First-principles data

formula  space group  system  observed  theory  remark  result
Mo3GeSi5  Cm  -  -  DFT (PBE)  -  electronic DOS in a window of about ±0.2 eV centered on the Fermi energy 0.096 states/eV per atom
Cd3SeTe2  P3m1  P3m1 order with 17% unlike pairs  -  r2SCAN meta-GGA  doubtful: it includes the strain energy of another functional's geometry  energy measured from that of the P3m1 ordering with an unlike-pair fraction of 33% -1.254 meV atom⁻¹
CsSnBrI2 perovskite  P4/mmm  -  -  PET-MAD-S 1.6 (machine-learned potential)  -  wavenumber of the lowest-lying optical phonon at the Brillouin zone centre (negative if imaginary) 10.89 cm^-1
BaPbZr2O6  I4mm  -  -  DFT (PBEsol)  -  m_e* 0.58 m₀
TaNbN  P4/nmm  -  -  DFT (PBEsol)  -  electronic DOS in a window of about ±0.2 eV centered on the Fermi energy 0.541 states/eV per atom; Voigt–Reuss–Hill shear modulus 122.8 GPa; Young's modulus E in the Hill approximation 320.7 GPa; elastic stiffness coefficient c11 465.6 GPa; elastic stiffness coefficient c12 183.7 GPa; elastic stiffness coefficient c13 188.1 GPa
Ta2NbSe2Te4  Cm  -0.75% uniaxial strain along [001]  -  PBE+D3(BJ)  -  longest Nb bond length in the first coordination shell 3.167 Å; average strain perpendicular to the loading direction 0.158 %
WMoGeSi3  Amm2  +3% uniaxial strain along [100], other dimensions held  -  DFT (PBE)  doubtful  electronic DOS in a window of about ±0.2 eV centered on the Fermi energy 0.114 states/eV per atom
hafnium zirconium oxide HfZr5O6  P-6  on the lattice of HfTi5O6  -  DFT (PBEsol)  -  average nearest-neighbor distance 2.070 Å; mean radius of the first coordination shell around the zirconium site 2.090 Å
hcp Ru  P63/mmc  +2.25% biaxial strain in the (0001) plane  unstrained Ru (P63/mmc): volume 13.57 Å³/atom (diffraction)  GFN1-xTB (tight binding)  -  atomic volume 14.6 Å^3/atom
Si2GeC  P6_3mc  -  -  DFT (PBE)  -  D(E_F) 0.197 states/eV per atom
TaNb4N5  C2/m  -  -  optB86b-vdW  -  atomic volume 10.9 Å^3/atom
Ga3P2As  C222  -  -  MACE-MPA-0 (machine-learned potential)  -  atomic volume 21.8 Å^3/atom
strontium zirconium hafnium oxide Sr3Zr2HfO9  P-3m1  -  -  DFT (PBE)  -  atomic volume 14.4 Å^3/atom
indium gallium aluminum nitride InGaAlN3  P3m1  -2.4% uniaxial strain along [0001]  -  DFT (PBEsol)  -  average strain perpendicular to the loading direction 0.574 %
half-Heusler HfPdSn  -  -  -  DFT (PBE)  without LO-TO splitting  top zone-centre optical mode 182 cm^-1
CuFe intermetallic  P-6m2  -2% biaxial strain in the (10-10) plane  -  EAM (force field)  -  atomic volume 11.7 Å^3/atom
MoCo2 intermetallic  Fd-3m  -  -  DFT (PBEsol)  -  magnetic moment 0.51 μ_B/atom
AsNbO4  P-4m2  on the lattice of SbNbO4  -  DFT (PBEsol)  -  average nearest-neighbor distance 2.032 Å; mean distance d_avg of the 8 nearest atoms from the As site 2.279 Å
V3Pb intermetallic  P6_3/mmc  +0.5% biaxial strain in the (0001) plane  -  DFT (PBEsol)  -  electronic DOS in a window of about ±0.2 eV centered on the Fermi energy 1.328 states/eV per atom; E_strained − E_unstrained 0.462 meV atom⁻¹; average of the two in-plane principal stresses (tension taken as positive) 1.108 GPa
alpha-BiFeO3  -  -  -  r2SCANh  -  computed band-gap energy 2.94 eV
ferroelectric LiNbO3  R3c  -0.5% biaxial strain in the (10-10) plane  unstrained LiNbO3 (R3c): electronic permittivity 4.5 (single crystal, at 1060 nm, square of refractive index at 1.06 um), refractive index 2.2 (average index)  DFT (PBEsol)  -  wavenumber of the lowest-lying optical phonon at the Brillouin zone centre (negative if imaginary) 148.9 cm^-1; average electronic part of the relative permittivity 5.506; direction-averaged n(0) 2.347
BaSiO3  Amm2  -  -  MACE-MPA-0 (machine-learned potential)  -  wavenumber of the lowest-lying optical phonon at the Brillouin zone centre (negative if imaginary) 123.3 cm^-1
In2SSe2  P3m1  -  -  B3PW91  -  computed band-gap energy 0.96 eV
In2GaAlN4  Cm  +1% biaxial strain in the (001) plane  -  GFN1-xTB (tight binding)  -  atomic volume 14.9 Å^3/atom